Calculated properties

| Compound | Space group | System | Functional | Remark | Result | expt. |
|---|---|---|---|---|---|---|
| Co2C | Pnnm | -0.75% biaxial strain in the (001) plane | HSE06 | - | electronic DOS in a window of about ±0.2 eV centered on the Fermi energy 0.460 states/eV per atom; strain energy Es 1.517 meV per atom; mean biaxial stress (tension positive) -3.692 GPa | - |
| YLaPdCu | F-43m, no. 216 | - | r2SCAN+SOC | - | electronic DOS in a window of about ±0.2 eV centered on the Fermi energy 0.693 states/eV per atom | - |
| Sn3PbSi2 | Imm2, no. 44 | - | r²SCAN | - | electronic DOS in a window of about ±0.2 eV centered on the Fermi energy 0.045 states/eV per atom | - |
| SrIn5 | P6/mmm, no. 191 | - | OFR2 | - | electronic DOS in a window of about ±0.2 eV centered on the Fermi energy 0.490 states/eV per atom | - |
| L10 TaIr | - | - | mBEEF | - | electronic DOS in a window of about ±0.2 eV centered on the Fermi energy 0.682 states/eV per atom; average vF 6.787 10⁵ m/s | - |
| LuAuGe | P63mc, no. 186 | ε_[1-100] = -2%, uniaxial | HSE06 | - | electronic DOS in a window of about ±0.2 eV centered on the Fermi energy 0.104 states/eV per atom | - |
| YTiIr2 | P4/mmm, no. 123 | - | r²SCAN | - | electronic DOS in a window of about ±0.2 eV centered on the Fermi energy 0.752 states/eV per atom; average vF 3.282 10⁵ m/s; ħω_p (directional average) 4.410 eV; Drude plasma frequency for light polarized in the basal plane 4.215 eV; c-axis Drude plasma frequency 4.777 eV; ρ × λ (directional average) 11.98 10⁻¹⁶ Ω m² | - |
| ordered InP0.25Sb0.75 | P3m1, no. 156 | constrained to the In4AsSb3 lattice | mBEEF | - | electronic DOS in a window of about ±0.2 eV centered on the Fermi energy 0.039 states/eV per atom | - |
| La2Ag3AuSi4 | C222, no. 21 | at a pressure of 4.5 GPa | r2SCAN+SOC | - | electronic DOS in a window of about ±0.2 eV centered on the Fermi energy 0.231 states/eV per atom | - |
| PtIr | Pmmn, no. 59 | - | rMS-RPBEl | - | electronic DOS in a window of about ±0.2 eV centered on the Fermi energy 1.072 states/eV per atom; average vF 4.189 10⁵ m/s | - |
| YCo3B2 | P6/mmm, no. 191 | at a pressure of 20 GPa | HSEsol | - | electronic DOS in a window of about ±0.2 eV centered on the Fermi energy 0.286 states/eV per atom | - |
| Pt | - | (111) biaxial strain, ε = +1.5% | LDA (VWN) | - | electronic DOS in a window of about ±0.2 eV centered on the Fermi energy 1.806 states/eV per atom; average vF 4.208 10⁵ m/s; ħω_p (directional average) 8.770 eV; Drude plasma frequency for light polarized in the basal plane 8.528 eV; c-axis Drude plasma frequency 9.235 eV; ρ × λ (directional average) 3.587 10⁻¹⁶ Ω m² | unstrained Pt (Fm-3m): plasma energy = 5.15 eV (Drude fit by eye to infrared optical constants), plasma energy = 5.1 eV; unstrained Pt (fcc, Fm-3m): plasma energy = 5.15 eV (optical) |
| W2RhAg | I4/mmm | - | r²SCAN | - | electronic DOS in a window of about ±0.2 eV centered on the Fermi energy 0.874 states/eV per atom; average vF 3.661 10⁵ m/s; ħω_p (directional average) 5.160 eV; Drude plasma frequency for light polarized in the basal plane 5.456 eV; c-axis Drude plasma frequency 4.511 eV; ρ × λ (directional average) 9.582 10⁻¹⁶ Ω m² | - |
| CoNi2Ag | R-3m, no. 166 | - | r2SCAN-L | - | electronic DOS in a window of about ±0.2 eV centered on the Fermi energy 1.132 states/eV per atom; average vF 3.136 10⁵ m/s; DOS spin polarization near EF -72.52 %; highest spin magnetic moment among all atomic sites 1.834 μ_B | - |
| Zr5Ta | P-62m, no. 189 | - | HSE06 | doubtful: differences from other cells or methods may come from unequal k-meshes, smearings or other settings | electronic DOS in a window of about ±0.2 eV centered on the Fermi energy 0.957 states/eV per atom | - |
| LaY4Cu | P4/mmm, no. 123 | constrained to the LaY4Ag lattice | optB86b-vdW | - | electronic DOS in a window of about ±0.2 eV centered on the Fermi energy 1.591 states/eV per atom | - |
| CuCdAs | P63mc, no. 186 | - | LAK | - | electronic DOS in a window of about ±0.2 eV centered on the Fermi energy 0.058 states/eV per atom | - |
| Y2IrNiB2N2 | P-4m2, no. 115 | - | HISS | - | electronic DOS in a window of about ±0.2 eV centered on the Fermi energy 0.273 states/eV per atom | - |
| La2FeSn | R3m, no. 160 | - | r²SCAN | not the ground state | electronic DOS in a window of about ±0.2 eV centered on the Fermi energy 0.542 states/eV per atom; average vF 2.649 10⁵ m/s; DOS spin polarization near EF -13.27 %; highest spin magnetic moment among all atomic sites 2.806 μ_B | - |
| 1T-TiTe2 | P-3m1, no. 164 | - | rVV10 | - | electronic DOS in a window of about ±0.2 eV centered on the Fermi energy 0.522 states/eV per atom; average vF 3.736 10⁵ m/s | - |
| Mg6GaSn | P4/mmm, no. 123 | - | optB88-vdW | - | electronic DOS in a window of about ±0.2 eV centered on the Fermi energy 0.437 states/eV per atom | - |
| CaRu3SnGe | P-6m2, no. 187 | - | PBEsol | - | electronic DOS in a window of about ±0.2 eV centered on the Fermi energy 1.226 states/eV per atom; DOS spin polarization near EF -5.72 %; highest spin magnetic moment among all atomic sites 0.319 μ_B | - |
| HfCuSi2 | P4/nmm | +2.4% biaxial strain in the (001) plane | r2SCAN+SOC | - | electronic DOS in a window of about ±0.2 eV centered on the Fermi energy 0.400 states/eV per atom; strain energy Es 12.69 meV per atom; mean biaxial stress (tension positive) 5.441 GPa | - |
| Zr3Te | P4/mmm, no. 123 | - | r2SCAN+rVV10 | - | electronic DOS in a window of about ±0.2 eV centered on the Fermi energy 1.150 states/eV per atom | - |